Calculated properties

LiMoOsAl [F4̄3m] / MS-PBEl / calculated energy band gap: 0.00 eV
NaHgPO₄ [Cmcm], substitutional F on the O site (site 2 of 2), 1 out of 16 / r²SCAN / substitutional energy: 0.13 eV
RhPtCu₄ [P4/mmm] / PET-OMat-S (machine-learned potential) / B0: 172 GPa
In3AlSb4 [P3m1], (11-20) surface, 6.8 Å film / MS-B86bl (remark: doubtful: it includes the strain energy of another functional's geometry) / surface energy σ: 0.35 J/m2
hexagonal Mn₃Ge [P6₃/mmc], substitutional W on the Ge site, 1 out of 6 / HSE / density of states within about 0.4 eV of the Fermi energy: 0.461 states/eV per atom / near-EF spin polarization: -38.90 % / total magnetic moment per cell: 66.56 Bohr magnetons / largest single-site spin moment (m_max): 3.906 Bohr magnetons
MgAg₈Sn₂ [C2/m], (110)-oriented surface, 11.8 Å thick film / HSE12s / E_vac − EF: 4.16 eV
TaNb₄Cu₄Si₄ [I4/m], substitutional Zn on the Cu site, 1 out of 8 / r2SCAN+rVV10 / density of states within about 0.4 eV of the Fermi energy: 0.296 states/eV per atom
ZrSnS2Se2 [Cm], Ta substituting for Sn (5-fold site), 1 in 4 / HSE (remark: doubtful: it includes the strain energy of another functional's geometry) / substitutional energy: -1.88 eV
Sr₄Cu₃AgZn₂ [Cm] / GGA-PBEsol / calculated density: 5.358 g/cm3 / average nearest-neighbor distance: 2.759 angstrom / cell length a: 7.329 angstrom / cell parameter along the b axis: 9.455 angstrom / cell length c: 7.294 angstrom / β (conventional cell): 107.0 °
CoPt₅Cu₄ [P4/mmm], (110)-oriented surface, 7.7 Å thick film / r²SCAN / magnetic moment per atom: 0.28 μ_B/atom
Au₃CuGa₂ [Pmmn], (001)-oriented surface, 10.8 Å thick film / GAM / E_vac − EF: 4.33 eV
V₂W₆CN₇ [P3m1], substitutional P on the N site (site 7 of 7), x_P = 4.76% / GGA-PBEsol / density of states within about 0.4 eV of the Fermi energy: 0.428 states/eV per atom
KZnP [P6₃/mmc], (112̄0)-oriented surface, 6.1 Å thick film / r2SCAN+rVV10 / CBM depth below vacuum: 2.73 eV
TaV2Ni [Ama2] / BLYP (remark: doubtful: it includes the strain energy of another functional's geometry) / ΔH_mix relative to Ta₃Ni (Pm3̄n) and V₃Ni (Pm3̄n): 25.39 meV per atom
Ti5Te4 [I4/m], Sb substituting for Ti (12-fold site), 1 in 15 / r²SCAN / cell length a: 10.38 angstrom / cell length c: 3.659 angstrom / mean dopant-site bond length (CN = 12): 2.991 angstrom / relative change in mean atomic volume: 0.974 %
Ba₄SeTe₃ [Cmmm] / HSE (remark: doubtful) / CBM effective mass: 0.38 m_0
NiTaO₄ [I4₁md], (110)-oriented surface, 9.3 Å thick film / SOGGA / largest single-site spin moment (m_max): 0.767 Bohr magnetons
Sc2Ni12P7 [P-6], neutral P vacancy (3-fold site), 42-atom cell / r2SCAN+rVV10 / density of states within about 0.4 eV of the Fermi energy: 0.535 states/eV per atom
Ti₂Rh₆B [Fm3̄m], (111)-oriented surface, 18.0 Å thick film / PET-OMat-S (machine-learned potential) / surface energy σ: 2.08 J/m2
Cd₂HgS₃ [Cm], substitutional Cl on the S site (site 2 of 6), 1 out of 18 / HSE (remark: doubtful: it includes the strain energy of another functional's geometry) / substitutional energy: 0.42 eV
Ta₅MoN₆ [P6̄] / HSE / density of states within about 0.4 eV of the Fermi energy: 0.225 states/eV per atom
YAgSSe [R3̄m] / GGA-PBEsol / CBM effective mass: 0.30 m_0
ThCo9Si2 [I41/amd] / HSEsol / density of states within about 0.4 eV of the Fermi energy: 0.420 states/eV per atom / near-EF spin polarization: -17.77 % / largest single-site spin moment (m_max): 1.718 Bohr magnetons
RuSn [Cmmm] / HSE / magnetic moment per atom: 0.37 μ_B/atom
Co₅Ga₆ [Immm] / SOGGA (remark: doubtful: it includes the strain energy of another functional's geometry) / formation enthalpy: -0.37 eV atom⁻¹
Zr4CoNi [Cmme] / EAM (force field) / mean atomic volume: 18.0 Å3/atom
CsAlTe₂ [C2/c] / GGA-PBEsol / B0: 12 GPa
CaZnOS [P6₃mc], (112̄0)-oriented surface, 3.7 Å thick film / HSE / calculated energy band gap: 4.26 eV; vs experiment: bulk CaZnOS (P63mc): band gap = 4.27 eV (powder, diffuse reflectance)
LaCuGa₃ [I4mm], (100)-oriented surface, 4.2 Å thick film / r²SCAN / surface energy σ: 1.15 J/m2
Ti5Ge2Si [Fmmm] / HSE / density of states within about 0.4 eV of the Fermi energy: 0.756 states/eV per atom
TiMo₂Pt [P4₂/mmc], neutral Mo-site vacancy, supercell size: 32 atoms / HSE / density of states within about 0.4 eV of the Fermi energy: 0.820 states/eV per atom
Sc₆Ga₂N [Fm3̄m], substitutional Zn on the Ga site, 1 out of 8 / GGA-PBEsol / density of states within about 0.4 eV of the Fermi energy: 0.802 states/eV per atom